DFT results

| Formula | Symmetry | Case | Theory | Remark | Result | experiment |
|---|---|---|---|---|---|---|
| CuFeCoAu | Pmm2 | +1.6% biaxial strain in the (001) plane, other dimensions held | DFT (PBE) | - | magnetic moment 1.17 μB/atom | - |
| B2 ZrRh | - | - | DFT (PBE) | - | density of states within about 0.2 eV of the Fermi level 0.931 states/eV per atom; mean Fermi velocity 5.603 10⁵ m/s | - |
| ordered PbSe0.75Te0.25 | C2/m | +1.5% biaxial strain in the (100) plane, other dimensions held | DFT (PBE) | doubtful: the gap is so narrow that the bands may be inverted | electron effective mass 0.11 m_e | - |
| MgSiO3 | Pbcn | +2.4% biaxial strain in the (001) plane, other dimensions held | DFT-LDA | - | electron effective mass 0.43 m_e | - |
| ordered In0.5Ga0.5Se | P-6m2 | - | DFT-LDA | - | theoretical band gap 0.22 eV | - |
| SiO2 | Ima2 | - | DFT (PBEsol) | - | theoretical band gap 5.70 eV | SiO2 (quartz, P3121): band gap 9.0 eV (approximate) |
| fcc Ir | Fm-3m | - | DFT (PBE) | - | volume 14.5 Å³/atom | volume 14.15 Å³/atom (diffraction) |
| CoNi | P63/mmc | on the lattice of CoCu | DFT (PBEsol) | - | magnetic moment 1.17 μB/atom | unstrained Co0.5Ni0.5 (alloy, fcc, Fm-3m): saturation moment per atom 1.173 μB (298 K) |
| C3Si5 | R3m | - | DFT (PBE) | - | density of states within about 0.2 eV of the Fermi level 0.171 states/eV per atom | - |
| VW4 | Fmmm | - | PET-OMAD-S (machine-learned potential) | - | shear modulus (Hill average) 107.4 GPa; Young's modulus (Hill average) 284.5 GPa | - |
| ordered In0.5Ga0.5N | R-3m | at 8 GPa | MACE-MPA-0 (machine-learned potential) | without LO-TO splitting | highest zone-center phonon 575 cm-1 | - |
| InScAl2O6 | P21/c | - | SevenNet-0+D3(BJ) (machine-learned potential) | - | bulk modulus 148 GPa | - |
| NaNiO2 | P2_1/c | +1% biaxial strain in the (001) plane | AM05 | - | largest spin moment on one atom 0.704 μB | unstrained NaNiO2 (monoclinic Jahn-Teller distorted layered structure, C2/m): ordered moment 1 μB (powder, for Ni, neutron diffraction) |
| GeSi5 | P3m1 | - | DFT (PBEsol) | - | volume 20.6 Å³/atom | - |
| CaH2 | P4_2/mnm | - | HSEsol | - | theoretical band gap 3.68 eV | - |
| ordered Sc0.8In0.2N | C2/m | +0.8% biaxial strain in the (001) plane | PET-MAD-S 1.6 (machine-learned potential) | - | volume 11.7 Å³/atom | - |
| TiSiO4 | C2 | - | r2SCAN meta-GGA | doubtful | hole mass (harmonic mean over directions) 1.711 m_e | - |
| Sc5AlN6 | C2/m | +2% biaxial strain in the (001) plane | SevenNet-l3i5 (machine-learned potential) | - | volume 11.4 Å³/atom | - |
| BAs | P6_3/mmc | +4.5% uniaxial strain along [11-20] | r²SCAN+rVV10 | without LO-TO splitting | highest zone-center phonon 811 cm-1 | unstrained BAs (zinc blende, F-43m): highest zone-centre phonon 698 cm⁻¹ (single crystal, 294 K, Raman spectroscopy) |
| ScNbO4 | P-4m2 | at 4 GPa | DFT (PBE) | - | theoretical band gap 1.81 eV | ScNbO4 (P2/c): optical gap 4.8 eV (from a fit with excitons, not a Tauc plot, at room temperature, by diffuse reflectance, on a powder) |
| Al3PN2 | Cmc21 | - | DFT (PBEsol) | - | shear modulus (Hill average) 79.11 GPa; Young's modulus (Hill average) 202.2 GPa; Poisson's ratio (Hill average) 0.278; Vickers hardness (empirical estimate) 11.95 GPa; longitudinal speed of sound in a polycrystal 9.287 km/s | - |
| ordered Mg0.5Zn0.5O | Pm | +1% biaxial strain in the (010) plane | DFT (PBEsol) | - | longest distance from Zn to its first shell of neighbours 2.007 Å; strain normal to the (010) plane -1.031 % | - |
| beta-InSe | - | - | r²SCAN+D3(BJ)-ATM | - | volume 29.9 Å³/atom | - |
| MgIr2O4 | Fd-3m | - | DFT (PBEsol) | - | formation energy -1.06 eV/atom | - |
| AlB2N3 | Cmc2_1 | - | DFT (PBE) | doubtful | hole mass (harmonic mean over directions) 1.090 m_e | - |
| La3Pb | Pm-3m | - | DFT (PBE) | - | density 7.854 g/cm³; mean distance to the nearest neighbour 3.599 Å; lattice constant a 5.090 Å; mean distance from the Pb site to its 12 nearest neighbours 3.599 Å | - |
| AlTaO4 | I41md | - | MACE-MPA-0 (machine-learned potential) | - | energy relative to the C2/m structure 35.64 meV/atom | - |
| CrFePt2 | P4/mmm | - | DFT (PBEsol) | - | volume 13.5 Å³/atom | - |
| Mg2ZnCdO4 | P-4m2 | +2% uniaxial strain along [110] | HSE06@PBE | - | theoretical smallest direct gap 2.940 eV | - |
| antiperovskite Mn3GaC | - | on the lattice of Mn3AlC | DFT (PBE) | - | density of states within about 0.2 eV of the Fermi level 0.739 states/eV per atom; spin polarisation near the Fermi level -39.42 %; largest spin moment on one atom 1.375 μB | unstrained Mn3GaC (Pm-3m): ordered moment 1.8 μB (for Mn, neutron diffraction) |
| Li2PbNAs | P4/mmm | - | DFT (PBE) | - | elastic constant C33 120.7 GPa; elastic constant C44 18.87 GPa; Poisson's ratio (Hill average) 0.291; longitudinal speed of sound in a polycrystal 3.981 km/s; transverse speed of sound in a polycrystal 2.160 km/s; elastic Debye temperature 282.2 K | - |
| ZnPbO2 | P4mm | +2% uniaxial strain along [100], other dimensions held | rev-vdW-DF2 | - | energy relative to the unstrained cell 2.029 meV/atom; uniaxial stress, positive in tension 2.253 GPa | - |